Simulation summary

## A15 V3Sn, +1% isotropic strain within the (001) plane
BLYP results
calculated band gap: 0.00 eV
measured: unstrained V3Sn (A15, Pm-3n): band gap = 0 eV (a metal, no gap)

## Ti2CSn MAX phase, +0.8% isotropic strain within the (0001) plane
PBE results
calculated band gap: 0.00 eV

## cubic perovskite calcium metastannate [Pm-3m]
HSE06@PBE results
calculated band gap: 3.06 eV
measured: CaSnO3 (Pnma): band gap = 4.4 eV (powder, diffuse reflectance)

## ScBN2 [P3m1]
PBE results
calculated band gap: 2.16 eV

## Sn2Si3GeSb8 [Pm]
PBEsol results
calculated band gap: 0.00 eV

## Li6In5Sn [P3m1]
r2SCAN+D3(BJ) results
calculated band gap: 0.00 eV

## SnGe3Si2N8 [Pm]
LDA results
calculated band gap: 1.93 eV

## PbCdS2 [I4/mcm], on the lattice of PbHgS2
PBE results
calculated band gap: 0.32 eV

## Ge3Si3N8 [R3]
LDA results
calculated band gap: 3.22 eV

## HfZrSnGeO8 [Pm], -1.5% uniaxial strain along [001], other dimensions held
GW (G0W0@PBEsol) results
calculated band gap: 3.98 eV

## Cd3Mg4O7 [Imm2], uniaxial strain ε = +1% along [010]
r2SCAN results
calculated band gap: 1.68 eV

## defect chalcopyrite CdAl2S4 [I-4], at 6 GPa
WC results
calculated band gap: 3.03 eV
measured: CdAl2S4 (tetragonal, I-4) at ambient pressure: band gap = 4.2 eV (approximate)

## tetragonal lead(II) titanate [P4mm], biaxially strained by +2% in the (110) plane, cell otherwise fixed
PBE0 results
calculated band gap: 4.05 eV

## lutetium orthoaluminate [R32]
HSEsol results
calculated band gap: 5.75 eV

## B2 YRh [Pm-3m]
RPBE results
calculated band gap: 0.00 eV

## ordered InP0.5As0.5 [R3m]
mBJ results
calculated band gap: 0.75 eV

## Y2GaAl3N6 [Cm], lattice fixed to that of In2GaAl3N6
PBEsol results
calculated band gap: 2.21 eV

## cubic barium metatitanate [Pm-3m]
GW (G0W0@PBE) results
calculated band gap: 3.18 eV
measured: band gap = 3.41 eV (thermal gap from high-temperature equilibrium conductivity (above 600 C), conductivity minimum vs PO2)

## ordered Mg0.4Zn0.6O [Cm], -1.5% isotropic strain within the (001) plane
PBE results
calculated band gap: 1.51 eV
measured: Mg0.4Zn0.6O (alloy, wurtzite, P63mc): optical gap = 4.35 eV (film, 298 K, approximate, excitonic absorption edge, barrier layers, optical transmittance)

## arsenious sulfide, 2D sheet, +2% in-plane uniaxial strain perpendicular to the shortest lattice vector
HSE06@PBE results
calculated band gap: 3.22 eV

## InAl3AsBi3 [Cm], biaxially strained by +2.4% in the (001) plane, cell otherwise fixed
PBEsol results
calculated band gap: 0.00 eV

## Na2H3CO4F [P21/m], +1% biaxial strain in the (010) plane
HSE06@PBE results
calculated band gap: 7.10 eV

## BaSc2TiO6 [R32], at 10 gigapascals
PBE0 results
calculated band gap: 4.01 eV

## c-boron nitride
LDA results
calculated band gap: 4.38 eV
measured: band gap = 6.35 eV (cubic (c-BN))